DFT results

InBN2 (space group P3m1)
functional: GGA-PBE
remark: doubtful: the cell is unstable against strain in DFT
elastic tensor component C11: -334.1 GPa
elastic tensor component C12: 661.3 GPa
elastic tensor component C13: 99.31 GPa
elastic tensor component C33: 521.3 GPa
elastic tensor component C44: 22.80 GPa

InCuSc2O4 (space group P-6m2), on the lattice of InCuGa2O4
functional: GGA-PBE
elastic tensor component C11: 294.2 GPa
elastic tensor component C12: 118.5 GPa
elastic tensor component C13: 122.4 GPa
elastic tensor component C33: 475.0 GPa
elastic tensor component C44: 14.35 GPa

SbVC2 (space group R3m)
functional: r2SCAN+rVV10
remark: doubtful: the cell is unstable against strain in DFT
elastic tensor component C11: 236.1 GPa
elastic tensor component C12: 97.13 GPa
elastic tensor component C13: 5.26 GPa
elastic tensor component C33: 34.48 GPa
elastic tensor component C44: -8.85 GPa

cuprite (Cu2O)
functional: GGA-PBEsol
remark: doubtful
elastic tensor component C11: 140.1 GPa
elastic tensor component C12: 125.2 GPa
Hill-averaged Poisson ratio: 0.479
vL (polycrystal): 4.686 km s⁻¹
transverse acoustic velocity vT in polycrystalline form: 0.950 km s⁻¹
ΘD (elastic): 138.8 K
expt.: C11 = 121 GPa, C12 = 105 GPa, Poisson's ratio = 0.454 (single crystal, ultrasonic), longitudinal speed of sound = 4.5 km/s (single crystal), Debye temperature = 188 K

Co6MoTi (space group P-6m2)
functional: EAM (force field)
elastic tensor component C11: 159.4 GPa
elastic tensor component C12: 211.8 GPa
elastic tensor component C13: 97.23 GPa
elastic tensor component C33: 278.6 GPa
elastic tensor component C44: 41.87 GPa

Al2CuPt (space group P4mm)
functional: MACE-MPA-0 (machine-learned potential)
elastic tensor component C11: 117.6 GPa
elastic tensor component C12: 133.9 GPa
elastic tensor component C13: 94.25 GPa
elastic tensor component C33: 303.1 GPa
elastic tensor component C44: 67.16 GPa

fluorite-type TiH2
functional: PET-OMat-S (machine-learned potential)
remark: doubtful: the cell is unstable against strain in DFT
elastic tensor component C11: 107.5 GPa
elastic tensor component C12: 117.1 GPa
elastic tensor component C44: 6.04 GPa

GaN (space group P63/mmc)
functional: rev-vdW-DF2
elastic tensor component C11: 336.7 GPa
elastic tensor component C12: 215.2 GPa
elastic tensor component C13: 3.20 GPa
elastic tensor component C33: 22.87 GPa
elastic tensor component C44: -2.41 GPa